Computed values

With PBEsol, we obtain for chalcopyrite NaPN<sub>2</sub> ((001)-plane biaxial strain: -2.4%) a volume of 10.6 Å³ per atom. In experiments on unstrained NaPN2 (I-42d), the volume is 10.78 Å³/atom (diffraction).
With PBE, we obtain for ordered Cd<sub>0.2</sub>Mg<sub>0.8</sub>S<sub>0.8</sub>Te<sub>0.2</sub> (space group R3m) ((0001)-plane biaxial strain: +1%) a volume of 25.8 Å³ per atom.
With MACE-MPA-0 (machine-learned potential), we obtain for ordered Sn<sub>0.25</sub>Ge<sub>0.5</sub>Si<sub>0.25</sub>O<sub>2</sub> (space group C2/m) ((001)-plane biaxial strain: +1%) a volume of 10.0 Å³ per atom.
Calculations on AlBN<sub>2</sub> (space group P3m1) ((0001)-plane biaxial strain: -1%) with PBEsol yield a volume of 8.1 Å³ per atom.
Calculations on CoPtGeSi (space group Pmc2<sub>1</sub>) with SevenNet-l3i5 (machine-learned potential) yield a volume of 14.4 Å³ per atom.
Calculations on NbSF<sub>2</sub> (space group P4/mmm) with PBEsol yield a volume of 19.2 Å³ per atom.
Calculations on Na<sub>3</sub>SI (space group Pm-3m) (input symmetry: R32, No. 155) with PET-OMat-S (machine-learned potential) yield a volume of 30.2 Å³ per atom.
With MACE-MPA-0 (machine-learned potential), we obtain for BiSnBaNaO<sub>6</sub> (space group F-43m) a volume of 14.8 Å³ per atom.
With PBE+D3(BJ), we obtain for ordered WSe<sub>1.25</sub>Te<sub>0.75</sub> (space group Cm) a volume of 21.5 Å³ per atom.
With MACE-MPA-0 (machine-learned potential), we obtain for ordered K<sub>0.5</sub>Li<sub>0.5</sub>TaO<sub>3</sub> (space group R3) a volume of 12.9 Å³ per atom.
Calculations on V<sub>3</sub>Nb<sub>2</sub>Ta<sub>2</sub>N<sub>7</sub> (space group C2/m) ((001)-plane biaxial strain: +2.4%) with PET-OMAD-S (machine-learned potential) yield a volume of 9.9 Å³ per atom.
Calculations on MoWN (space group P2/m) with PBE yield a volume of 12.2 Å³ per atom.